orthorhombic TaW3Mo4 (No. 47), +1.5% isotropic strain within the (100) plane | HISS | volume 16 Å³ per atom
alpha-selenium dioxide, -1% isotropic strain within the (001) plane | rVV10 | volume 15 Å³ per atom [observed: unstrained SeO2 (P42/mbc): volume 14.65 Å³/atom (173 K, diffraction)]
tetragonal Ca2Ag3AuIn2 (No. 115) | HSE06 | volume 22 Å³ per atom
trigonal In2AlN2Sb (No. 156) | r2SCAN+SOC | volume 19 Å³ per atom